Calculated properties

In experiments on GaSe (P63mc), the band gap is 2.3 eV (film, 3 layers, 77 K, scanning tunnelling spectroscopy).
Q: What does HSE06+D3(BJ) give for 4H-gallium(II) selenide?
A: The calculated lowest direct band-gap energy E$_{dir}$ is 1.874 eV.

Task: estimate the HSE06+D3 result for C$_{5}$FeO$_{5}$ (#15) (under an applied pressure of 3 GPa).
Answer: calculated lowest direct band-gap energy E$_{dir}$ 4.790 eV

Task: estimate the HSE06+D3(BJ) result for C$_{10}$H$_{10}$Cl$_{4}$N$_{2}$Pt (#12) (under an applied pressure of 6 GPa).
Answer: calculated lowest direct band-gap energy E$_{dir}$ 2.239 eV

Task: estimate the B1WC result for ScGe$_{2}$BiTe$_{5}$ (#156).
Answer: calculated lowest direct band-gap energy E$_{dir}$ 1.249 eV

Task: estimate the LDA result for Zn$_{5}$PbTe$_{6}$ (#156).
Answer: calculated lowest direct band-gap energy E$_{dir}$ 1.081 eV

Task: estimate the HSE06 result for sodium phosphide (#221).
Answer: calculated lowest direct band-gap energy E$_{dir}$ 1.110 eV, m$_{h}$* (harmonic average over directions) 1.324 m_0, isotropic shear modulus μ (Hill approximation) 6.98 GPa, E$_{VRH}$ 18.04 GPa, elastic constant C$_{11}$ 42.10 GPa and elastic constant C$_{12}$ 0.70 GPa

Task: estimate the HSE06+D3 result for scandium oxyiodide (#12) (under biaxial strain of -1% in the (100) plane).
Answer: calculated lowest direct band-gap energy E$_{dir}$ 3.405 eV, strain energy per atom 2.390 meV per atom and ⟨σ$_{∥}$⟩ (tension positive) -1.610 GPa

Q: What does HISS+SOC give for C12H8AgN5O3 (C2) (at 3 GPa)?
A: The calculated lowest direct band-gap energy E$_{dir}$ is 3.488 eV.

Task: estimate the HSE06 result for Zn$_{3}$Cd$_{3}$Se$_{5}$Te (#156) (under biaxial strain of +1.6% in the (0001) plane).
Answer: calculated lowest direct band-gap energy E$_{dir}$ 1.379 eV, strain energy per atom 3.628 meV per atom and ⟨σ$_{∥}$⟩ (tension positive) 1.466 GPa

Task: estimate the r²SCANh result for Zn$_{4}$SSe$_{3}$ (#25).
Answer: calculated lowest direct band-gap energy E$_{dir}$ 2.611 eV

Q: What does r²SCAN+rVV10 give for SnGeSe$_{2}$ (#31) (uniaxial ε_[100] = +1%, ε$_{⊥}$ = 0)?
A: The calculated lowest direct band-gap energy E$_{dir}$ is 1.112 eV.

When unstrained Bi2Te3 (R-3m) is measured, the smallest direct gap is 0.18 eV.
Task: estimate the PBEsol result for Bi2Te3 (Fdd2) (+1% biaxial strain in the (100) plane).
Answer: calculated lowest direct band-gap energy E$_{dir}$ 0.488 eV

Q: What does HSE06 give for TaNbVO$_{6}$ (#102) (collinear AFM, moments changing sign from one (001) plane to the next)?
A: The calculated lowest direct band-gap energy E$_{dir}$ is 1.071 eV and the maximum spin magnetic moment on a single atom is 2.479 μ_B.

Task: estimate the HSE06+D3 result for Ca2PbCl6 (P-31m) (+1.5% biaxial strain in the (0001) plane, other dimensions held).
Answer: calculated lowest direct band-gap energy E$_{dir}$ 5.083 eV, strain energy per atom 1.916 meV per atom and ⟨σ$_{∥}$⟩ (tension positive) 0.837 GPa

Q: What does r2SCAN give for B$_{4}$N$_{2}$PAs (#8)?
A: The calculated lowest direct band-gap energy E$_{dir}$ is 0.385 eV.

Q: What does HSE06+D3(BJ) give for C$_{10}$H$_{8}$Cl$_{2}$F$_{2}$N$_{2}$Pt (#2) (under an applied pressure of 0.5 GPa)?
A: The calculated lowest direct band-gap energy E$_{dir}$ is 3.699 eV.

Task: estimate the TASK result for MgCu$_{2}$Cl$_{4}$ (#39).
Answer: calculated lowest direct band-gap energy E$_{dir}$ 2.830 eV

Task: estimate the LDA result for C$_{8}$H$_{6}$Se$_{2}$ (#14) (under an applied pressure of 2 GPa).
Answer: calculated lowest direct band-gap energy E$_{dir}$ 2.243 eV

Experiment gives unstrained BeO (wurtzite, P63mc) a band gap of 10.6 eV.
Task: estimate the WC result for wurtzite beryllia (uniaxial [1$\bar{1}$00] strain of -2.4%).
Answer: calculated lowest direct band-gap energy E$_{dir}$ 7.629 eV

Task: estimate the HSE06 result for PdK$_{2}$S$_{2}$ (#36).
Answer: calculated lowest direct band-gap energy E$_{dir}$ 2.745 eV and 50th-percentile optical transition energy 6.158 eV

Task: estimate the r2SCAN result for Sr4MgZnSb4 (Cm) (+0.75% biaxial strain in the (001) plane).
Answer: calculated lowest direct band-gap energy E$_{dir}$ 1.077 eV

As measured, CuScO2 (R-3m) has an optical gap of 3.88 eV (3-layer polytype, powder, UV-vis absorption spectra).
Q: What does CAM-B3LYP give for delafossite copper scandium oxide (#166)?
A: The calculated lowest direct band-gap energy E$_{dir}$ is 6.986 eV.

Q: What does HSE06 give for Cd$_{3}$SbCl$_{3}$ (#6)?
A: The calculated lowest direct band-gap energy E$_{dir}$ is 1.243 eV, the isotropic shear modulus μ (Hill approximation) is 6.40 GPa, the E$_{VRH}$ is 16.87 GPa, the Poisson's ratio (Voigt–Reuss–Hill average) is 0.318, the longitudinal sound speed in the polycrystalline material is 2.534 km/s and the transverse wave speed c$_{T}$ in a polycrystalline solid is 1.309 km/s.

Task: estimate the LDA (VWN) result for InGaAl2N4 (P3m1).
Answer: calculated lowest direct band-gap energy E$_{dir}$ 1.208 eV